First-principles data

| Crystal | Symmetry | System | Method | Average volume per atom [Å^3/atom] | expt. |
|---|---|---|---|---|---|
| β-Ga2O3 | C2/m | -1% biaxial strain in the (001) plane | r²SCAN | 10.4 | unstrained Ga2O3 (C2/m): volume = 10.44 Å³/atom (273 K, diffraction) |
| moissanite-6H (SiC) | - | ε$_{biax}$ = -0.5% in the (10-10) plane | PBEsol | 10.2 | unstrained SiC (6-layer polytype, P63mc): volume = 10.36 Å³/atom (diffraction) |
| trigonal ZrSn$_2$S$_5$Se | P3m1, no. 156 | ε$_{biax}$ = -1.6% in the (0001) plane | rVV10 | 23.5 | - |
| tetragonal LaCoP | I4$_1$md, no. 109 | ε$_{biax}$ = -1.6% in the (001) plane | PET-OMat-S (machine-learned potential) | 18.7 | - |
| Mg4RhCu3 | P4/mmm | - | LDA | 14.4 | - |
| Sr2Ag2AsPO8 | Amm2 | +1% uniaxial strain along [010] | PBEsol | 14.5 | - |
| chalcopyrite CdSnAs$_2$ | I-42d, no. 122 | uniaxial strain ε = +2% along [110] | r2SCAN+D3(BJ) | 28.1 | - |
| Ta2Ti2CN | Imm2 | - | PET-OMat-S (machine-learned potential) | 13.6 | - |
| χ-WCo$_3$ | - | uniaxial strain ε = -3% along [0001] | r²SCAN | 11.1 | unstrained WCo3 (P63/mmc): volume = 11.69 Å³/atom (diffraction) |
| tetragonal MoIr | P4/mmm, no. 123 | - | MS-B86bl | 14.6 | MoIr (Pmma): volume = 14.64 Å³/atom (diffraction) |
| rhombohedral CaCu$_4$P$_2$ | R-3m, no. 166 | - | r²SCAN | 14.7 | - |
| rhombohedral TiS$_2$ | R3m, no. 160 | - | r2SCAN+rVV10 | 19.4 | TiS2 (C2/m): volume = 39.12 Å³/atom (diffraction) |
| tetragonal IrIn$_6$ | P4/mmm, no. 123 | - | HSE06 | 24.1 | - |
| trigonal Ti$_3$Ru$_3$C$_2$N$_4$ | P3m1, no. 156 | - | PBEsol | 9.8 | - |
| Zr3SiS | Cmcm | - | HSE12 | 19.1 | - |
| tetragonal HfMoGa | P4/nmm, no. 129 | - | PET-OMat-S (machine-learned potential) | 17.6 | - |